Computed values

Calculations on orthorhombic PtTh$_{2}$Si$_{3}$ (space group Imm2, No. 44) with r2SCAN meta-GGA yield a volume per atom of 20.9 Å3/atom.
In the lab, AgInTe2 (I-42d) shows a band gap of 1.04 eV. With r²SCAN+rVV10, we obtain for AgInTe2 (space group Pmc21) a calculated energy band gap of 0.35 eV.
Calculations on cubic Sc$_{2}$HgS$_{4}$ (space group Fd-3m, No. 227) (temperature: 300, grain: 50) with Boltzmann equation in PET-OMAD, on a structure that the potential relaxed and DFT didn't yield a mean lattice thermal conductivity κ$_{L}$ at 300 K (BTE, machine learning potential) of 2.16 W/mK, a largest eigenvalue of the κ$_{l}$ tensor at 300 K (MLIP + BTE) of 2.16 W/mK, a lowest directional lattice thermal conductivity at 300 K from the Boltzmann transport equation with a machine-learning interatomic potential of 2.16 W/mK, a κ$_{ph}$ anisotropy ratio (max/min, 300 K, MLFF + BTE) of 1.00, a directionally averaged lattice thermal conductivity κ$_{L}$ of the isotopically pure crystal at 300 K from the phonon BTE with an ML potential of 2.16 W/mK and an average phonon linewidth-to-frequency ratio at 300 K from the Boltzmann transport equation with a machine-learned interatomic potential of 2.6 %.
Experimentally, NbAs (tetragonal, I41md) has a density of 7.93 g/cm³. With GGA-PBEsol, we obtain for tetragonal NbAs (space group P4$_{2}$mc, No. 105) a mass density of 8.13 g/cm3 and a density of states at the Fermi level of 0.03 per eV per atom.